Compound & Space group & System & Method & Remark & Result & experimental value \\
\hline
chalcopyrite SnZnP2 & I-42d, No. 122 & nickel on the tin site (Ni_Sn), substitution level 1/10 & PBEsol & doubtful & total magnetization of the cell 0.201 μB; largest local spin magnetic moment μ_spin 0.071 μB & - \\
Hf4NbMoC2N4 & P1 & - & AM05 & - & density of states within about 0.4 eV of the Fermi energy 0.361 states/eV per atom & - \\
CoY6Br10 & P-1, No. 2 & (001) surface, 8.4-Å-thick slab & HSE06 & - & IP 4.3 eV & - \\
Nb2WTiC4 & R3m & - & PET-OMAD-S (machine-learned potential) & - & elastic stiffness coefficient c44 180.7 GPa; Hill-averaged Poisson ratio 0.278; polycrystalline P-wave velocity 7.240 km s⁻¹; isotropic aggregate VS 4.015 km s⁻¹; Debye temperature from elastic constants 607.5 K & - \\
MoY6Sb2 & P-62m, No. 189 & - & BEEF-vdW & doubtful: it includes the strain energy of another functional's geometry & heat of formation -0.5 eV/atom & - \\
Co3Rh3MoTa & P-6m2, No. 187 & neutral molybdenum-on-cobalt antisite (Mo_Co), 24 atoms per supercell & HSE06 & - & density of states within about 0.4 eV of the Fermi energy 0.428 states/eV per atom; spin polarization ratio near the Fermi energy -18.62 %; total magnetization of the cell 13.34 μB; largest local spin magnetic moment μ_spin 1.956 μB & - \\
RhTiBaP2 & I-4m2, No. 119 & neutral titanium-on-rhodium antisite (Ti_Rh), 25 atoms per supercell & r2SCAN & doubtful: the average over energy may be far from the value at the Fermi level itself, and can even change the other way & density of states within about 0.4 eV of the Fermi energy 0.428 states/eV per atom & - \\
YLa2Mg & I-4m2, No. 119 & neutral vacant lanthanum site (Va_La) (site 1 of 2), 36-atom simulation cell, with respect to the elemental phases & SevenNet-0 (machine-learned potential) & - & ΔEf 0.6 eV & - \\
β-Ni2P2O7 & - & - & MACE-MPA-0 (machine-learned potential) & not the ground state & volume 11 Å³ per atom & Ni2P2O7 (P21/c): volume 10.71 Å³/atom (diffraction) \\
RhRb3H6 & Fm-3m, No. 225 & strontium on the rubidium site (Sr_Rb) (6-fold site), substitution level 1/12 & TM & - & energy of substitution 0.8 eV & - \\
SrSiO3 & Pm-3m, No. 221 & iridium on the silicon site (Ir_Si), 25% Ir doping & DD-r2SCANH & - & total magnetization of the cell 1 μB & - \\
SnTl2HgI4 & C2/m, No. 12 & - & TASK & - & computed lowest direct bandgap 2.938 eV & - \\
Sr3Sn2O7 & Cmcm & Te substituting for Sn, 1 in 4 & HSE06 & - & computed widest gap in the density of states around EF 2.244 eV; computed highest occupied to lowest unoccupied eigenvalue gap 2.244 eV & - \\
AuAg4 & R-3m & - & r2SCAN & - & heat of formation 0.0 eV/atom & - \\
ZrPdGe & Pnma & - & r2SCAN & - & arithmetic mean of the Voigt and Reuss shear moduli 83.76 GPa; modulus of elasticity (Hill average) 214.0 GPa; Hill-averaged Poisson ratio 0.278; polycrystalline P-wave velocity 5.582 km s⁻¹; isotropic aggregate VS 3.097 km s⁻¹; Debye temperature from elastic constants 398.4 K & - \\
Zr3TiS8 & R-3m & sheet, 2 layers & HSE06+D3 & - & average nearest-neighbor distance 2.484 Å; thickness between the outermost atoms 9.025 Å; average interlayer spacing 6.102 Å & - \\